DFT results

monoclinic Au₃In₂Sb [C2/m] by r²SCAN -> length of lattice vector a 7.475 angstrom, b 13.04 angstrom, unit-cell parameter c 5.605 angstrom
tetragonal Ge₇Rh₅ [I4mm], Pb on the Ge site (site 1 of 3), 1 of 21 replaced by r2SCAN+SOC (remark: doubtful: it includes the strain energy of another functional's geometry) -> substitution energy 0.86 eV
scheelite-type LuO₄V, (101) facet, film 4.5 angstroms in thickness by HSE06 -> computed electronic band gap 5.19 eV; vs observed: bulk LuO4V (I41/amd): band gap = 3.76 eV (optical absorption)
trigonal Cu₂In₃Y₃ [P31m], neutral vacancy on the In sublattice, 24-atom host supercell, chemical potentials taken from the elemental phases by r²SCAN -> energy of formation 2.00 eV
tetragonal MoPt₈ [I4/mmm] by PET-OMat-S (machine-learned potential) -> wavenumber of the lowest-lying optical phonon at the Brillouin zone centre (negative if imaginary) 85.96 cm^-1
triclinic CoO₁₄S₂Te₂Y₂ [P-1], La on the Y site, 1 of 4 replaced by r2SCAN+rVV10 -> net magnetic moment of the simulation cell (spin only) 6 Bohr magnetons, maximum site-projected spin moment 2.644 Bohr magnetons
tetragonal TeZr₃ [P4/mmm], (110) facet, film 10.5 angstroms in thickness by PBEsol -> surface energy σ 1.39 J m⁻²
tetragonal As₃PPd₄Sr₂ [P-4m2], neutral Pd-on-As antisite (4-fold site), 40-atom host supercell, chemical potentials taken from the elemental phases by HSE06 (remark: doubtful: it includes the strain energy of another functional's geometry) -> energy of formation 0.86 eV
mu-phase Fe₆Ta₇, (10-11) facet, film 8.4 angstroms in thickness by MACE-MPA-0 (machine-learned potential) -> surface energy σ 2.74 J m⁻²
CaIr2GaSi [P4/nmm], (100) surface, 4.1 Å film by SCAN+rVV10 (remark: doubtful: it includes the strain energy of another functional's geometry) -> surface energy σ 1.79 J m⁻²
tetragonal Mg₃Sc₁₂Zr [P4/mmm], La on the Sc site (site 2 of 5), 1 of 24 replaced by r²SCAN -> N(E) within ~0.4 eV of E_F 1.439 states/eV per atom
monoclinic CaRb₂Se₄Sn₂ [C2/m], (010) facet, film 4.2 angstroms in thickness by BEEF-vdW -> IP 4.75 eV
monoclinic Al₂NbO₈Ta [P2] by mBJ -> median photon energy of the optical transitions 9.432 eV
hexagonal Pt₂Sn₂Zn₃ [P6₃/mmc], neutral Pt-on-Zn antisite (9-fold site), 42-atom host supercell, chemical potentials taken from the elemental phases by PBEsol -> energy of formation 0.40 eV
triclinic AgO₃PSZn [P1] by HSE06 -> hole effective mass m_h* harmonically averaged over directions 2.222 m_e, energy relative to the composition-weighted average of AgZnPO₄ and AgZnPS₄ in their I-4 forms -12.00 meV per atom
orthorhombic AgAlO₂, (100) facet, film 13.4 angstroms in thickness by r²SCAN -> CBM depth below vacuum 4.58 eV